Calculated properties

crystal, symmetry, theory, remark, energy of formation [eV per atom], lab value
Mn2PtPd, Pmmm, DFT-r2SCAN, -, -0.63, -
tetragonal zirconium titanium selenide ZrTiSe4, P-4m2, DFT-PBE, doubtful: it includes the strain energy of another functional's geometry, -0.91, -
Pb6ZnTe7, R-3m, DFT (LDA), doubtful: it includes the strain energy of another functional's geometry, -0.31, -
patronite VS4, C2/c, DFT-r2SCAN, doubtful: it includes the strain energy of another functional's geometry, -0.65, -
monoclinic SnHg3Se3Te, Pm, DFT (LDA), doubtful: it includes the strain energy of another functional's geometry, -0.10, -
rhombohedral lithium hafnium tungsten sulfide Li2HfWS6, R3, DFT-PBE, -, -0.93, -
MnCo2Pd, P4mm, DFT (LDA), doubtful: it relaxed to a cell whose proportions differ from the given one's by over 8%, 0.11, -
LaYSc2O6, P-3m1, DFT-PBE, -, -3.51, -
trigonal indium gallium selenide In3GaSe4, P3m1, PBEsol+D3(BJ), doubtful: it includes the strain energy of another functional's geometry, -0.43, -
orthorhombic Sr4Bi2PN, Amm2, DFT-PBEsol, doubtful: it includes the strain energy of another functional's geometry, -0.72, -
orthorhombic manganese cobalt boride MnCoB, Fmmm, DFT (LDA), doubtful: it includes the strain energy of another functional's geometry, -0.38, -
monoclinic hafnium cobalt nickel silicide Hf3Co4Ni2Si6, C2/m, PET-OMat-S (machine-learned potential), -, -0.74, -
trigonal Cd8S7Se, P3m1, DFT-PBEsol, -, -0.61, -
tetragonal potassium lanthanum iridium oxide KLaIrO4, I4mm, RPBE, doubtful: it includes the strain energy of another functional's geometry, -1.72, -
monoclinic tungsten molybdenum carbide W5Mo2C7, Cm, PET-OMAD-S (machine-learned potential), -, -0.23, -
trigonal magnesium zinc oxide MgZn2O3, P-3m1, MACE-MPA-0 (machine-learned potential), -, -1.90, -
GaAl7N8, Pmm2, DFT-PBE, doubtful: it includes the strain energy of another functional's geometry, -1.27, -
trigonal PtMoSeTe3, P3m1, rev-vdW-DF2, -, -0.20, -
tetragonal barium nickel chromium oxide Ba5Ni2CrO10, I4/mmm, PBE+U, -, -2.20, -
ScGa2AlSe6, R3, DFT-PBE, doubtful: it includes the strain energy of another functional's geometry, -0.78, -
hexagonal Rh-Pt-Ni compound Rh6PtNi, P-6m2, BLYP, doubtful: it includes the strain energy of another functional's geometry, 0.15, -
monoclinic platinum hafnium silicide Pt4HfSi3, Pm, WC, -, -0.73, -
tetragonal Fe-Co-Cu compound Fe2Co3Cu3, P4mm, DFT-PBEsol, -, 0.09, -
hexagonal titanium disulfide, P63mc, PET-OMAD-S (machine-learned potential), doubtful: it includes the strain energy of another functional's geometry, -1.36, "TiS2 (P-3m1): formation enthalpy = -407 kJ/mol (powder, thermochemical tables of Kubaschewski et al.)"
perovskite cesium calcium fluoride, -, DFT (LDA), -, -3.75, -
orthorhombic silicon disulfide, Ibam, DFT-PBE, doubtful: it includes the strain energy of another functional's geometry, -0.65, formation enthalpy = -250.6 kJ/mol (298 K)
Au2CuSn, Pmm2, vdW-DF-cx, -, -0.02, -
hexagonal Ti-Nb compound Ti9Nb, P-6m2, PET-MAD-S 1.6 (machine-learned potential), -, 0.03, -
cubic iron antimonide Fe3Sb, Pm-3m, DFT-PBEsol, -, 0.12, -
CoNi2Al3, P21/m, LAK, doubtful: it includes the strain energy of another functional's geometry, -0.52, -
rhombohedral Ge2BiSbTe5, R3m, rev-vdW-DF2, -, -0.12, -
BaPtSb, P-6m2, PET-MAD-S 1.6 (machine-learned potential), -, -1.10, -